Computed values

r2SCAN predicts that tetragonal NbPd2Al (#123) (at p = 4 GPa) has a V/N of 14.8 Å³ per atom.
HSE06 predicts that monoclinic CdSnAsSb (#8) has a V/N of 31.7 Å³ per atom.
HSE06 predicts that cubic ordered K1.5Li0.5O (#224) has a V/N of 19.4 Å³ per atom.
When AgAlS2 (P3m1) at ambient pressure is measured, the volume is 18.14 Å³/atom (diffraction). PBEsol gives orthorhombic AgAlS2 (#33) (at p = 2 GPa) a V/N of 20.2 Å³ per atom.
Experiment gives unstrained Cd (P63/mmc) a volume of 21.59 Å³/atom (diffraction). rSCAN predicts that hcp Cd (-1.5% [11-20] uniaxial strain) has a V/N of 21.9 Å³ per atom.
vdW-DF2 predicts that orthorhombic SrGe4Se2S3 (#71) has a V/N of 25.6 Å³ per atom.
PBEsol predicts that monoclinic PbSn2ZnSe3S (#8) has a V/N of 26.3 Å³ per atom.
SG4 gives AgInSb (Fmmm) a V/N of 22.7 Å³ per atom.
r2SCAN+D3(BJ) predicts that C2FNO (P-1) has a V/N of 14.6 Å³ per atom.
r2SCAN+rVV10 predicts that tetragonal Ta3W2Cu (#123) has a V/N of 16.1 Å³ per atom.
rMS-RPBEl gives hexagonal IrC (#194) a V/N of 10.0 Å³ per atom.
TM gives rhombohedral Y2SH4 (#166) a V/N of 11.7 Å³ per atom.
rSCAN gives rhombohedral ordered BeMgSe1.5Te0.5 (#160) a V/N of 23.1 Å³ per atom.
HSE06 gives Hg2STe (P-4m2) a V/N of 30.6 Å³ per atom.
PET-MAD-S 1.6+D3(BJ) (machine-learned potential) predicts that stannite Cu2HgSiTe4 (I-42m) (+1% biaxial strain in the (110) plane) has a V/N of 27.9 Å³ per atom.
PET-OMat-S (machine-learned potential) predicts that hexagonal ordered Sn0.5Ge0.5 (#187) (+0.75% [0001] uniaxial strain) has a V/N of 30.2 Å³ per atom.
r2SCAN gives orthorhombic ordered In0.8Ga0.2P0.8As0.2 (#44) a V/N of 25.1 Å³ per atom.
HSE06 gives In2SiBi2 (C2/m) a V/N of 28.2 Å³ per atom.
GAM gives tetragonal Ta2Ru (#123) a V/N of 16.7 Å³ per atom.
Measurements on Ta3Au (Pm-3n) find a volume of 17.78 Å³/atom (diffraction). PBEsol predicts that Ta3Au (P4/mmm) has a V/N of 17.4 Å³ per atom.
r2SCAN gives BaNi3 (R-3m) (+2% uniaxial strain along [0001]) a V/N of 19.5 Å³ per atom.
HSE06 predicts that tetragonal CrRh2Sn (#139) (+2% [110] uniaxial strain) has a V/N of 15.3 Å³ per atom.
When SiS2 (I-42d) is measured, the volume is 21.34 Å³/atom (diffraction). LDA predicts that tetragonal SiS2 (#122) has a V/N of 20.4 Å³ per atom.
PET-OMat-S (machine-learned potential) gives tetragonal Zn5Ag (#123) a V/N of 15.5 Å³ per atom.
HSE06 gives rhombohedral Na4ZnAs2 (#166) a V/N of 27.2 Å³ per atom.
PBEsol predicts that rhombohedral La4Mg3Ga (#166) (-1.5% [1-100] uniaxial strain) has a V/N of 28.3 Å³ per atom.
B3LYP predicts that monoclinic CsAlSe3 (#9) (ε_biax = +1.6% in the (001) plane) has a V/N of 38.8 Å³ per atom.
MACE-MPA-0 (machine-learned potential) predicts that rhombohedral CrRu2In (#166) (remark: not the ground state) has a V/N of 15.3 Å³ per atom.
MACE-MPA-0 (machine-learned potential) gives triclinic CuAgZnSiSTe3 (#1) a V/N of 26.7 Å³ per atom.
PBEsol predicts that In5AlP4As2 (P3m1) has a V/N of 25.7 Å³ per atom.
HSE06 gives cubic Ti3AlC (#221) (ε_biax = -1.2% in the (001) plane) a V/N of 14.0 Å³ per atom.
r2SCAN predicts that CuNiGe3O8 (Cm) (-1.5% biaxial strain in the (100) plane) has a V/N of 10.1 Å³ per atom.